compound  symmetry  system  method  result  lab value
LaGaSe2  Pm  -  r2SCAN meta-GGA  magnetic moment 0.00 μB per atom  -
K2 N2 Si1  Ibam, #72  -  r2SCAN meta-GGA  D_calc 2.71 g/cm³; formation energy with respect to competing phases 6 meV/atom; cohesion energy 3.90 eV per atom  -
Br6 Cr1 Sc1  P-31c, #163  -  r2SCAN+U+rVV10  E_exfol 12.9 meV Å⁻²  -
delafossite CuFeO2  R-3m  -  r2SCAN+U  frequency of the softest optical mode at the Brillouin-zone center 123 cm-1  -
Ti5Si2N3  R-3m  element: Si  r2SCAN, harmonic  1D u_rms(Si) at 298 K (r2SCAN) 0.087 Å  -
Al3 Li3 Ni2(11-20) surface  P-62m, #189  -  r2SCAN meta-GGA  E_surf 1.30 J/m²  -
Bi2 Ca1 La2  I4/mmm, #139  -  r2SCAN meta-GGA  ratio of the second-largest to the largest principal plasma energy 1; solar absorptivity of a planar surface 62 %; light transmittance τv of a layer of thickness 10 nm under daylight illumination 36 %; localized surface plasmon resonance quality factor −ε1/ε2 at 633 nm 0.00; reflectance R at λ = 633 nm 33 %; difference in %R between polarizations (λ = 633 nm) 0 points  -
Ca2ZnP2  Cmc21  -  r2SCAN+rVV10  max. principal κL (300 K, BTE, r2SCAN) 4.50 W/mK  -
Gd5 O12 Y3  I2_12_12_1, #24  -  HSE06 hybrid DFT  calculated direct band gap 5.33 eV  -
Be1 Ho6 S5  C2/m, #12  -  r2SCAN with the coupling to phonons  electronic specific heat coefficient γ calculated with r2SCAN 10.87 mJ/(mol K²)  -
In1 K1 Te2  I4/mcm, #140  -  r2SCAN+rVV10  D_calc 5.01 g/cm³; cohesion energy 3.03 eV per atom  -
BaNb5O8  P4/m  -  r2SCAN meta-GGA  intrinsic London penetration depth from r²SCAN, with any correction for spin-orbit coupling 100 nm; coherence length ξ of the defect-free superconductor from r2SCAN, with any correction for spin-orbit interaction 1483 nm; electron–phonon coupling constant times mean square phonon energy 385 meV²; ω_log (r2SCAN, with any SOC correction) 23.7 meV  -
Ag1 Ba1 P1  P6_3/mmc, #194  -  r2SCAN+rVV10  D_calc 5.95 g/cm³; formation energy with respect to competing phases -63 meV/atom; cohesion energy 3.87 eV per atom  -
In3 N2 Y7  I4/mmm, #139  temperature: 300  Boltzmann equation in r2SCAN  mean relative phonon linewidth at 300 K (r2SCAN) 0.9 %; off-diagonal fraction κOD/κL at 300 K (BTE, r2SCAN) 2.34 %  -
ordered CaSiAs0.5P1.5  C2, #5  -  r2SCAN meta-GGA  formation energy per atom -0.77 eV per atom  -
Bi1 Cu3 Se4  I-42m, #121  -  r2SCAN+rVV10  shear modulus 17 GPa; modulus of elasticity 46 GPa  -
Al2 In1 P3  Cc, #9  temperature: 300  r2SCAN meta-GGA  c-axis lattice thermal conductivity at 300 K from the Boltzmann transport equation with r2SCAN 25.73 W/mK  -
cubic zinc(II) sulfide  -  temperature: 300, grain: 1  r2SCAN meta-GGA  max. principal κL (300 K, BTE, r2SCAN) 36.06 W/mK; isotopically pure average lattice thermal conductivity at 300 K (r2SCAN, BTE) 40.62 W/mK; τ_4ph⁻¹/τ_tot⁻¹ for heat-carrying modes (r2SCAN-BTE, T = 300 K) 18.7 %; phonon mean free path at 50% cumulative lattice thermal conductivity at 300 K (BTE, r2SCAN) 289.7 nm; κL along a at 300 K (BTE, r2SCAN) 36.06 W/mK; lattice thermal conductivity along the b axis at 300 K (BTE, r2SCAN) 36.06 W/mK  thermal conductivity = 27 W/(m K) (300 K)
ordered Hg0.2Cd0.8S  R3m, #160  temperature: 300  Boltzmann equation in PET-MAD, on a structure that the potential relaxed and DFT didn't  κC/(κP + κC) at 300 K (phonon BTE, ML potential) 5.90 %; four-phonon scattering fraction for heat-carrying phonons at 300 K (BTE, MLIP) 29.0 %; phonon mean-free-path at a normalised accumulated thermal conductivity of 0.5 at 300 K (Peierls–Boltzmann equation, ML interatomic potential) 19.3 nm; κ_lat (a axis, 300 K, MLIP-BTE) 2.91 W/mK; lattice thermal conductivity κb at 300 K from BTE calculations with an ML potential 2.91 W/mK; lattice thermal conductivity along [001] at 300 K obtained by solving the BTE with MLIP force constants 1.21 W/mK  -
Mo1 Os3  P6_3/mmc, #194  -  r2SCAN meta-GGA  formation energy per atom -0.05 eV per atom  -
Mg2HgS3  Cmc21  temperature: 300  Boltzmann equation in r2SCAN+rVV10  Tr(κL)/3 at 300 K from DFT (r2SCAN) and the Boltzmann transport equation 2.14 W/mK; lowest directional κL at 300 K (r2SCAN, phonon BTE) 1.72 W/mK; ratio of largest to smallest principal lattice thermal conductivity at 300 K from the phonon Boltzmann equation at the r²SCAN level 1.68; average frequency-normalised phonon linewidth at 300 K (Boltzmann transport, r2SCAN) 2.53 %; off-diagonal fraction κOD/κL at 300 K (BTE, r2SCAN) 8.33 %  -
Ba11 Bi14 Cd8(401) surface  C2/m, #12  -  GGA-PBEsol  E_surf 0.47 J/m²  -
spinel ZnIn2O4  Fd-3m  -  HSE06 hybrid DFT  calculated Eg 2.98 eV  -
Cu2ZnSnTe2S2  C2  -  r2SCAN meta-GGA  EPC constant λ at a p-type doping level of 0.1 holes/atom (r2SCAN) 0.25; ω_log (r2SCAN, 0.1 holes/atom) 11.8 meV; r2SCAN-based critical temperature for superconductivity in anisotropic theory under p-type doping of 0.1 holes per atom 0.0 K; superconducting Tc at 0.1 holes/atom (r2SCAN) 0.0 K  -